First-principles data

(001)-oriented FeCoNi surface (space group #62), 7.4 Å film | HISS | E_vac − EF 4.01 eV
BeGeN2 (space group #33) | HISS+SOC | theoretical bandgap 6.05 eV; vs measured: BeGeN2 (Pmc21): band gap = 4.9 eV (powder, diffuse reflectance)